{"compound": "quaternary Heusler MnCoNiSn", "method": "r²SCAN", "atomic volume [Å³ per atom]": 13.8}
{"compound": "LaAgZnAs2", "space_group": "P3m1", "method": "r²SCAN", "r2SCAN-calculated ε_inf": 16.52}
{"compound": "Bi8Se9", "space_group": "R-3m", "method": "r2SCAN+rVV10", "E_form [eV/atom]": -0.38, "experimental value": "formation enthalpy -500 kJ/mol (powder, 298 K, EMF of concentration cells)"}
{"compound": "PdAuSb2", "space_group": "P-3m1", "method": "r2SCAN, with independent particles", "k_film(248 nm)": 2.03, "refractive index n of the film at 248 nm": 1.64}